MgTiAu4 [Cmmm] was studied in OFR2 (remark: doubtful: it includes the strain energy of another functional's geometry), where its formation energy equals -0.50 eV per atom. Within PBEsol+U, rhombohedral CrRbSe2 [#160] is found to have a theoretical energy gap of 0.81 eV. Experimentally, InSe (P63/mmc) has a band gap of 1.34 eV (as the energy of the lowest free exciton, at 17 K, by optical absorption, on a single crystal). Within DFT (PBEsol), Ta substituting for In in beta-InSe [P63/mmc] (1 in 16) (remark: doubtful: the moment doesn't fit the electron count, so bands are partly filled on this k-mesh) is found to have a theoretical largest energy gap near the Fermi level of 0.209 eV and a theoretical energy gap between occupied and unoccupied states of 0.000 eV. hexagonal InPtTi [#189] was studied in AM05, where its average DOS within approximately ±0.4 eV of the Fermi level equals 0.715 states/eV per atom, its spin polarization near EF equals 5.67 % and its largest single-site spin moment (m_max) equals 0.190 μB. Within PET-OMat-S (machine-learned potential), the (0001) surface of NiCu2 [P-3m1] (6.1 Å film) is found to have a γ_surf of 1.56 J/m^2. Within vdW-DF2, a Se dopant on an O site in tetragonal CaO4Sc2 [#141] (1 out of 16) (remark: doubtful: it includes the strain energy of another functional's geometry) is found to have a substitution energy E_sub of 4.49 eV. Within DFT (PBEsol), monoclinic Mg2O8SiSnZn2 [#12] is found to have a formation energy of -2.15 eV per atom. A Sn dopant on a W site (site 2 of 3) in orthorhombic N4TaW3 [#25] (1 out of 12) was studied in r2SCAN+D3(BJ)+SOC (remark: doubtful: it includes the strain energy of another functional's geometry), where its substitution energy E_sub equals 2.60 eV. Within rVV10, monoclinic PtSTe [#6] is found to have an average DOS within approximately ±0.4 eV of the Fermi level of 0.373 states/eV per atom. An Ag dopant on a Mg site in rhombohedral In3Mg2MnS8 [#166] (1 out of 4) was studied in r2SCAN meta-GGA, where its average DOS within approximately ±0.4 eV of the Fermi level equals 0.139 states/eV per atom, its spin polarization near EF equals 75.59 %, its net spin magnetic moment per cell equals 7 μB and its largest single-site spin moment (m_max) equals 3.902 μB. Within WC, rhombohedral Ag2Al5Ni [#160] is found to have an average DOS within approximately ±0.4 eV of the Fermi level of 0.427 states/eV per atom. Within HSE06 hybrid DFT, a Zn dopant on a Ga site in rhombohedral F6GaNa3 [#148] (1 out of 4) is found to have a theoretical largest energy gap near the Fermi level of 6.486 eV, a theoretical energy gap between occupied and unoccupied states of 1.171 eV, a net spin magnetic moment per cell of 1 μB and a largest single-site spin moment (m_max) of 0.272 μB.